Simulation summary

formula  space group  method  remark  ΔE_f [eV/atom]  lab value
Rb3YI6  R-3  DFT-r2SCAN  -  -1.8  -
K2Cu2SeTe  P-6m2  AM05  doubtful: it includes the strain energy of another functional's geometry  -0.5  -
rhombohedral Au2Ag3  R-3m, No. 166  rVV10  doubtful: it includes the strain energy of another functional's geometry  0.0  -
hexagonal W4VC5  P-6m2, No. 187  DFT-r2SCAN  -  -0.2  -
GaGeSb  P-3m1  DFT-r2SCAN  -  -0.1  -
tetragonal YSc2Rh3  P4/mmm, No. 123  MS-B86bl  -  -0.9  -
cubic Li4AuCl3  Pm-3m, No. 221  DFT-r2SCAN  -  -1.6  -
trigonal Ge4Te7Se  P3m1, No. 156  DFT (LDA)  -  0.0  -
monoclinic TaAl5  Cm, No. 8  SevenNet-l3i5 (machine-learned potential)  -  -0.2  -
orthorhombic NbMoGe2  Imm2, No. 44  AM05  -  -0.1  -
rhombohedral HgBe3S3Se  R3m, No. 160  DFT-HSE06  -  -0.8  -
cubic Pt3Al  -  OFR2  -  -0.7  Pt3Al (P4/mbm): formation enthalpy -280 kJ/mol (quoted from the de Boer 1988 and Pretorius 1991 compilations)